* ordered Sn<sub>0.1</sub>Si<sub>0.4</sub>Ge<sub>0.5</sub> (No. 44): PBEsol V/N 22.6 A^3/atom
* Cu3 Ni3 Sn2 (No. 38), under biaxial strain of -2.4% in the (100) plane: PBE a-axis lattice constant 4.404 Å, length of lattice vector b 5.318 Å, length of lattice vector c 9.134 Å, density 9.378 g/cc, avg. NN distance r<sub>NN</sub> 2.547 Å, shortest bond length from Ni to its first coordination sphere 2.534 Å
* ordered FeSe<sub>0.5</sub>Te<sub>0.5</sub> (No. 21): PBEsol total magnetic moment per atom 0.00 μB per atom
* In2 N4 Ti1 Zn1 (No. 187): PET-OMat-S (machine-learned potential) lowest zone-centre optic mode frequency (negative when imaginary) 74.20 cm-1
* Ir3 Ru1 Si8 (No. 12), in the unit cell of RuCo<sub>3</sub>Si<sub>8</sub>: PBE avg. NN distance r<sub>NN</sub> 2.341 Å, ⟨d⟩ from the Ir site to its 8 NNs 2.363 Å
* O8 Si1 Ti1 Zr2 (No. 82): PBEsol (remark: doubtful) directionally averaged hole effective mass (harmonic mean) 2.463 m_0
* C7 Si6 Sn1 (No. 160), under biaxial strain of -2% in the (0001) plane: GFN1-xTB (tight binding) average electron effective mass 0.88 m_0
* Ag3 Co1 (No. 25): SCAN total magnetic moment per atom 0.48 μB per atom
* O2 Si1 (No. 46): HSE06@PBE calculated bandgap 7.44 eV; vs experiment: O2 Si1 (quartz, P3121): band gap 9.0 eV (approximate)
* ordered W<sub>0.5</sub>Mo<sub>0.5</sub>N (No. 156), under biaxial strain of +0.75% in the (11-20) plane: SevenNet-0 (machine-learned potential) V/N 12.1 A^3/atom
* LaReZn2 (P4/mmm): PBE calculated bandgap 0.00 eV
* ordered Si<sub>0.5</sub>Sn<sub>0.5</sub> (No. 160), under biaxial strain of -1.5% in the (0001) plane: PBE V/N 27.5 A^3/atom
* Ba1 Hf3 O9 Sr2 (No. 164): r2SCAN formation energy -3.73 eV atom⁻¹
* PdPt2Ni9 (P4/mmm): WC electronic density of states near the Fermi level (within about 0.4 eV) 1.545 states/eV per atom, spin polarisation of the electronic states near the Fermi level -56.85 %, maximum spin magnetic moment on a single atom 0.755 μB
* Ba1 Cd2 P2 (No. 164), +1.6% biaxial strain in (0001), no Poisson relaxation: GLLB-SC directionally averaged hole effective mass (harmonic mean) 0.208 m_0
* PbCdTe2 (C2/m), -1.5% biaxial strain in the (001) plane, other dimensions held: HSE06 calculated bandgap 0.33 eV
* Ge1 Si1 Ta1 (No. 22): r2SCAN formation energy -0.26 eV atom⁻¹
* Cl6 Rb2 Ta1 (No. 225): PBE lowest zone-centre optic mode frequency (negative when imaginary) 26.12 cm-1
* Mn2SeTe (P3m1): PBE (remark: not the ground state; without LO-TO splitting) highest-frequency Γ mode without LO–TO splitting 206 cm-1
* Al4SbPS3 (P-6m2): r2SCAN formation energy -0.43 eV atom⁻¹
* In4P2AsSb (R3m): MACE-MPA-0 (machine-learned potential) V/N 29.6 A^3/atom
* SrCaO2 (P-6m2), on the lattice of BaCaO2: HSE06@PBE calculated bandgap 4.34 eV
* BiCuSeO (P4/nmm), at 10 GPa: r2SCAN a-axis lattice constant 3.838 Å, length of lattice vector c 8.580 Å, density 9.657 g/cc, avg. NN distance r<sub>NN</sub> 2.369 Å, shortest bond length from Bi to its first coordination sphere 2.292 Å, longest Bi–neighbour distance in the first coordination sphere 2.292 Å; vs experiment: BiCuSeO (P4/nmm) at ambient pressure: density 8.9 g/cm³ (298 K, theoretical density from cell); BiCuSeO (ZrCuSiAs-type tetragonal, P4/nmm) at ambient pressure: a = 3.921, c = 8.913 Å (powder, XRD refinement)
* ordered BaTi<sub>0.5</sub>Zr<sub>0.5</sub>O<sub>3</sub> (No. 123): MACE-MPA-0+D3(BJ) (machine-learned potential) formation energy -3.38 eV atom⁻¹
* Ruddlesden–Popper Ba<sub>3</sub>Zr<sub>2</sub>O<sub>7</sub>: MACE-MPA-0 (machine-learned potential) V/N 16.7 A^3/atom
* O4 Pb1 Ti1 (No. 65), +2.4% biaxial strain in (001), no Poisson relaxation: LDA avg. NN distance r<sub>NN</sub> 2.011 Å, shortest bond length from Ti to its first coordination sphere 1.983 Å, longest Ti–neighbour distance in the first coordination sphere 1.986 Å
* cubic Ag2O (Pn-3m): LDA V/N 16.6 A^3/atom; vs experiment: volume 17.98 Å³/atom (diffraction)
* ordered CdSe<sub>0.5</sub>Te<sub>0.5</sub> (No. 115): bond-order (force field) (remark: without LO-TO splitting) highest-frequency Γ mode without LO–TO splitting 218 cm-1
* Al1 Cd2 (No. 139), in the unit cell of AlAu<sub>2</sub>: PBEsol (remark: without LO-TO splitting) highest-frequency Γ mode without LO–TO splitting 264 cm-1
* Mo1 S2, 2D form, biaxial strain ε<sub>∥</sub> = +2%: MACE-MPA-0+D3(BJ) (machine-learned potential) (remark: without LO-TO splitting) highest-frequency Γ mode without LO–TO splitting 439 cm-1
* W2Ir3Co3 (Amm2): PBE total magnetic moment per atom 0.18 μB per atom
* C2 Si1 Zr1 (No. 186), under biaxial strain of +1% in the (0001) plane: PET-OMat-S+D3(BJ) (machine-learned potential) energy relative to the unstrained structure 2.496 meV/atom, mean in-plane normal stress in the tension-positive convention 2.972 GPa